| Compound | Symmetry | System | expt. | Functional | Result |
|---|---|---|---|---|---|
| ScCu | Pm-3m | at the lattice parameters of YCu | - | PBEsol | average nearest-neighbor distance 2.968 Å; average distance from the Sc site to its 8 nearest neighbors 2.968 Å |
| C | Fd-3m | - | volume = 5.67 Å³/atom (293 K, diffraction) | PBE+D4 | volume per atom 5.7 Å³/atom |